Computed values

HSE06@PBE predicts that the (10-10) CsRbCl2 surface in P-3m1 (8.0 Å film) has a CBM depth below vacuum of 1.48 eV.
SevenNet-0 (machine-learned potential) predicts that the (0 1 0) monoclinic Ba2BiTaO6 surface (9.1 Å film) has a surface energy σ of 0.73 J m⁻².
DFT (LDA) gives neutral Be_Ni in Be4NiSi in F-43m (24-atom cell, from the pure elements) (remark: doubtful: it includes the strain energy of another functional's geometry) a defect formation enthalpy ΔH_f of 2.18 eV.
DFT-r2SCAN predicts that the (100) surface of Sc3CoC4 in Immm (6.8 Å film) has a mean nearest-neighbour (NN) spacing of 1.821 Å, a distance between the top and bottom atomic planes of the slab of 5.298 Å and a minimum atomic pair distance r_min of 1.345 Å.
DFT-PBEsol gives the (11-20) ScAlN2 surface in P3m1 (5.0 Å film) a mean nearest-neighbour (NN) spacing of 1.891 Å, a distance between the top and bottom atomic planes of the slab of 3.469 Å and a minimum atomic pair distance r_min of 1.816 Å.
SCAN gives neutral Mg_Si in chalcopyrite MgSiAs2 (32-atom cell) a largest atomic spin magnetic moment of 0.138 μB.
r2SCAN+rVV10 gives the (11-20) Ni3Cu3Al2 surface in R-3m (10.2 Å film) (remark: doubtful: it includes the strain energy of another functional's geometry) a surface energy σ of 2.13 J m⁻².
r2SCAN+D3(BJ)-ATM predicts that the (110) surface of rutile GeO2 in P42/mnm (15.7 Å film) has a theoretical lowest direct bandgap of 2.261 eV. Measurements on bulk GeO2 (rutile, P42/mnm) find a band gap of 4.68 eV.
HSE06@PBE gives the (11-20) Pb2SSe surface in R3m (8.4 Å film) an E_vac − E_VBM of 4.94 eV.
PBE+D3 gives Na2AgCuI4 in P-42m an effective mass of electrons of 0.24 m0.
rVV10 predicts that a 2D form of HfSTe in P3m1 (1 layer) has a workfunction of 4.82 eV.
PET-OMAD-S (machine-learned potential) gives the (11-20) In2AlAsSb2 surface in P3m1 (9.0 Å film) a surface energy σ of 0.39 J m⁻².
PW91 predicts that the (110) surface of TiTaO4 in I41md (4.7 Å film) has a total magnetic moment per atom of 0.17 μB/atom.
PBEsol+D3(BJ)-ATM gives zinc-blende GaN in F-43m a static dielectric constant κ of 10.3. In experiments on it, the static permittivity is 9.4 (zincblende, 300 K).
DFT-PBE predicts that Hf_Ti in antiperovskite Ti3AlC (1 in 24) has a density of states within about 0.4 eV of the Fermi energy of 0.638 states/eV per atom.
DFT-PBE predicts that the (1 1 0) Fe2CoNi surface in Pmmm (4.1 Å film) has a total magnetic moment per atom of 2.04 μB/atom.
DFT-PBE gives Ga_Si in SnSiO4 in Cmmm (25% Ga) a theoretical width of the largest electronic gap close to E_F of 1.741 eV and a theoretical gap between the highest occupied and lowest unoccupied levels of 0.000 eV.
PET-OMat-S (machine-learned potential) gives In2GaSb3 in P3m1 a Voigt–Reuss–Hill shear modulus of 18.78 GPa, a Hill-averaged Young's modulus of 48.29 GPa, an elastic constant C11 of 66.20 GPa, an elastic constant C12 of 25.61 GPa, an elastic constant C13 of 20.00 GPa and an elastic constant C33 of 74.39 GPa.
DFT-PBEsol gives orthorhombic tridymite (SiO2) in C2221 a mean atomic volume of 15.4 Å3/atom. Experiment gives it a volume of 15.08 Å³/atom (diffraction).
AM05 predicts that TiSnTe4 in Imma has a density of states within about 0.4 eV of the Fermi energy of 0.623 states/eV per atom.
MACE-MPA-0+D3(BJ) (machine-learned potential) gives Cs2BiSbO4 in C2 (remark: doubtful: it relaxed to a cell whose proportions differ from the given one's by over 8%) a ΔH_f of -1.62 eV atom⁻¹.
DFT (LDA) predicts that the (0 0 1) MnP-type NiSi surface (13.8 Å film) has a workfunction of 4.66 eV. As measured, NiSi (Pnma) has a work function of 4.84 eV.
SCAN gives RuCoNi2PtAl5 in Amm2 a density of states within about 0.4 eV of the Fermi energy of 0.267 states/eV per atom, a spin polarization around the Fermi energy of -0.33 % and a largest atomic spin magnetic moment of 1.311 μB.
PBE+D3(BJ) gives a 2D form of Hf2ZrS2Se4 in Cm (2 layers) an orientationally averaged effective hole mass (harmonic average) of 0.197 m0.